Ti4CrBi2 (I4/mcm): calculated and measured properties

Lattice constant c
- lab: 5.067 Å (X-ray diffraction)
- calculated, PBE: 5.099 Å

Lattice constant a
- lab: 10.516 Å (X-ray diffraction)
- calculated, PBE: 10.56 Å